calcium chromite (Pnma, #62) by r²SCAN → site magnetic moment (max.) 2.39 Bohr magnetons, magnetisation μ0M 0.00 T, E(lowest non-FM order) − E(FM) -24 meV per magnetic atom [expt.: ordered moment = 2.88 μB (for Cr, 1.5 K, neutron powder diffraction)]
RbAs (P212121) by r2SCAN+rVV10 → mean atomic volume 33.8 Å3/atom [expt.: volume = 34.27 Å³/atom (diffraction)]
TaWB (Ima2, #46) by r²SCAN → ΔHf -0.46 eV atom⁻¹
La4Sb3O4(0 0 1) slab (I4/mmm, #139) by r2SCAN+rVV10 → WF 4.63 eV
HfTe4 (P2_1/m, #11) by HSE06 → mean atomic volume 37.1 Å3/atom
TlTi4S8 (R-3m, #166) by r²SCAN → ΔHf -1.44 eV atom⁻¹
MgZn2Te3 (Imm2, #44) by r²SCAN → ΔHf -0.72 eV atom⁻¹
TaBeZn(0 1 0) slab (Imma, #74) by r²SCAN → surface formation energy 2.51 J m⁻²
Zn2SnO4 (P4122), (001) surface by r2SCAN+rVV10 → surface formation energy 1.43 J m⁻²
AuSc16Mo7O48 (Fmmm) by r²SCAN → volumetric mass density 4.64 g/cm^3, energy relative to competing phases 75 meV atom⁻¹, cohesive energy Ec 6.30 eV atom⁻¹, D(EF) 0.15 per eV per atom
SrCu2Al9 (I4_1/amd, #141) by r²SCAN → volumetric mass density 3.71 g/cm^3, energy relative to competing phases 57 meV atom⁻¹, cohesive energy Ec 3.66 eV atom⁻¹, D(EF) 0.36 per eV per atom
Pd5TlS (P4/mmm, #123) by r²SCAN → total magnetic moment per atom 0.00 μ_B/atom
ordered ZnSe0.5S0.5 (P-4m2, #115) by HSE06 → calculated smallest direct gap 2.81 eV
InSi2Sb (I-42d, #122) by r2SCAN+rVV10 → ΔHf 0.22 eV atom⁻¹
Dy5Cd (C2/m) by r²SCAN → bulk modulus 42 GPa
TaNiSi (Pnma) by r²SCAN → ΔHf -0.71 eV atom⁻¹